First-principles data

With HISS+SOC, we obtain for Zn2NBr [Pna21] a computed band-gap energy of 3.99 eV. Measurements on it find a band gap of 3.28 eV.
With HSE12, we obtain for a (110)-oriented surface of strontium aluminum germanide Sr$_{3}$Al$_{2}$Ge$_{4}$ [C2/m, #12] (7.9 Å thick) a computed band-gap energy of 0.25 eV.